When CuAl (C2/m) is measured, the band gap is 0 eV (metallic, no gap). At the HSE06 level, CuAl (space group P2/m, No. 10) shows a calculated E_gap of 0.0 eV.

At the PBEsol level, Hf5In (space group P-62m) shows a calculated E_gap of 0.0 eV.

At the rMS-RPBEl level, Sn2Si3 (space group Imm2, No. 44) (at 6 GPa) shows a calculated E_gap of 0.0 eV.

At the HSE06 level, HgAlSeBr (space group Cm) shows a calculated E_gap of 2.6 eV.

At the HISS level, Sr2CaAg (space group P4mm, No. 99) shows a calculated E_gap of 0.0 eV.

At the HISS level, Rb2Pd3Se4 (space group Fmmm, No. 69) (at the lattice parameters of Cs2Pd3Se4) shows a calculated E_gap of 2.1 eV.

According to revPBE0, SnSiS4 (space group I-4, No. 82) (at the lattice parameters of GeSiS4) has a calculated E_gap of 4.0 eV.

At the HSE06 level, Ba2LaTaO6 (space group R-3, No. 148) (+0.8% strain applied along the [1-100] axis) (remark: doubtful: the cells may differ in a second way, such as a distortion that only some of them made, so their differences needn't come from the stated change) shows a calculated E_gap of 5.1 eV.

According to HISS+SOC, AgHg2GaS4 (space group I-42m) (+1% biaxial strain in the (001) plane) has a calculated E_gap of 1.7 eV.

According to LAK, MoPtNi2 (space group I4/mmm, No. 139) has a calculated E_gap of 0.0 eV.

At the LC-ωPBE level, KRb2InF4 (space group Pm, No. 6) shows a calculated E_gap of 8.7 eV.

At the MGGAC level, Ag3Al2GaS6 (space group P31m, No. 157) shows a calculated E_gap of 2.3 eV.

According to HSE06, InNbO3 (space group R3m, No. 160) has a calculated E_gap of 1.5 eV.

According to TASK, In3Ga2As2P3 (space group R3m) has a calculated E_gap of 1.0 eV.

According to TASK, Hf4Au4InGa3 (space group P-43m, No. 215) has a calculated E_gap of 0.8 eV.

In the lab, WTe2 (1T') shows a band gap of 0.06 eV (monolayer, film, epitaxial, approximate, spin-orbit gap, STS and ARPES). According to DD-PBE0, 2H-tungsten(IV) telluride has a calculated E_gap of 1.1 eV.

According to HSE06, B1 scandium monoselenide has a calculated E_gap of 0.0 eV.

At the HSE06 level, Cs2SCl4Br2 (space group I4/mmm, No. 139) shows a calculated E_gap of 2.5 eV.

At the PBEsol level, RbLiGeF6 (space group P312, No. 149) (applied [0001]–[1-100] shear of +1.2%) shows a calculated E_gap of 6.3 eV.

According to HSE06, CsKS (space group R-3m, No. 166) (at the lattice parameters of CsKSe) has a calculated E_gap of 2.7 eV.

According to mBEEF, MgCdS2 (space group R3m, No. 160) (+1.5% (0001) biaxial strain) has a calculated E_gap of 2.7 eV.

According to r2SCAN, SrLaAgSe3 (space group Cmcm) has a calculated E_gap of 2.0 eV.

According to LDA, Ca3SnSe4 (space group Pm-3m, No. 221) has a calculated E_gap of 0.0 eV.

At the HISS level, MgZr2N (space group R-3m, No. 166) shows a calculated E_gap of 0.0 eV.

Experiment gives Ga2AlN3 (alloy, P63mc) a band gap of 4.09 eV (film, photoluminescence peak). At the GW (G0W0 from r2SCAN) level, Ga2AlN3 (space group I-4m2, No. 119) (at 7.5 GPa) shows a calculated E_gap of 4.3 eV.

According to r2SCAN, Ba2ZnCd3Al2Si2 (space group C2, No. 5) has a calculated E_gap of 0.0 eV.

According to PBEsol, Ba4Se3SI4 (space group C2, No. 5) has a calculated E_gap of 0.6 eV.

Experimentally, unstrained InP (cubic (-43m), F-43m) has a band gap of 1.35 eV. According to PBEsol+SOC, zincblende indium monophosphide (space group F-43m, No. 216) (+1.6% strain applied along the [110] axis) has a calculated E_gap of 0.4 eV.

According to PBEsol, TaNbCu3Ru3 (space group P4mm, No. 99) (at the lattice parameters of TaNbCu3Al3) has a calculated E_gap of 0.0 eV.

According to r2SCAN, NiCuGa2 (space group I-4m2, No. 119) has a calculated E_gap of 0.0 eV.

According to r2SCANh, Cr2S3Se (space group P3m1, No. 156) has a calculated E_gap of 0.7 eV.

According to LDA, InAl2P2Sb (space group I-4m2, No. 119) has a calculated E_gap of 0.9 eV.